Calculated properties

* W2V2SSe7 [P3m1]: hybrid DFT (HSE06) D(E) averaged from about 0.4 eV below to about 0.4 eV above EF 0.072 states/eV per atom, spin polarization around the Fermi energy 34.76 %, largest on-site spin moment 1.235 μ_B
* strontium lutetium cobalt germanide SrLuCo4Ge4 [No. 65]: optB86b-vdW D(E) averaged from about 0.4 eV below to about 0.4 eV above EF 0.675 states/eV per atom
* Cs2YSbTe4 [P2/m]: DFT-PBEsol isotropic aggregate VS 1.737 km s⁻¹, ΘD (elastic) 170.9 K
* rubidium sodium phosphide RbNa2P [No. 59]: AM05 (remark: without LO-TO splitting) highest phonon wavenumber at q = 0 (without LO–TO splitting) 222 cm⁻¹
* VSnSSe3 [No. 8]: r2SCAN+rVV10 D(E) averaged from about 0.2 eV below to about 0.2 eV above EF 0.286 states/eV per atom, spin polarization around the Fermi energy 55.69 %, largest on-site spin moment 1.382 μ_B
* Ta4ZnGeC2 [No. 187]: hybrid DFT (HSE06) D(E) averaged from about 0.2 eV below to about 0.2 eV above EF 0.328 states/eV per atom
* scandium oxide ScO2 [No. 12], +3% axial strain in the [100] direction: hybrid DFT (HSE06) calculated smallest direct gap 5.373 eV, elastic strain energy 7.398 meV/atom, applied uniaxial stress (σ > 0 for tension) 7.601 GPa
* L10 IrMn [No. 123], +2.25% axial strain in the [001] direction: hybrid DFT (HSE06) volume per atom 14.6 Å^3/atom; vs experimental value: unstrained IrMn (P4/mmm): volume = 13.53 Å³/atom (diffraction)
* CaSnSSe [No. 25]: DFT-PBEsol formation energy from the elements -1.28 eV/atom
* Pd-Al-In compound Pd9AlIn2 [No. 71], +2.4% (001) biaxial strain, out-of-plane dimension fixed: DFT-PBEsol calculated energy gap 0.00 eV
* Y-Ru-Co compound Y4RuCo [No. 97]: DFT (r2SCAN) a 6.779 Å, c-axis lattice parameter 6.249 Å, ρ 5.963 g/cm^3, nearest-neighbor distance averaged over all atoms 2.933 Å, average distance from Co to its 10 nearest neighbors 2.971 Å
* Ti-Ni-Pd compound TiNiPd2 [No. 123]: hybrid DFT (HSE06) volume per atom 13.6 Å^3/atom
* scandium indium sulfide ScInS2 [No. 194]: PET-OMAD-S (machine-learned potential) (remark: without LO-TO splitting) highest phonon wavenumber at q = 0 (without LO–TO splitting) 352 cm⁻¹
* CaY2O4 [Fd-3m]: DFT (r2SCAN) (remark: without LO-TO splitting) highest phonon wavenumber at q = 0 (without LO–TO splitting) 561 cm⁻¹
* BiCuSeO [No. 129], (001)-plane biaxial strain: -0.75%: DFT (r2SCAN) elastic strain energy 0.933 meV/atom, mean in-plane stress σ∥ (positive = tensile) -1.168 GPa
* TaNbGeSi3 [No. 99]: HSEsol D(E) averaged from about 0.4 eV below to about 0.4 eV above EF 0.232 states/eV per atom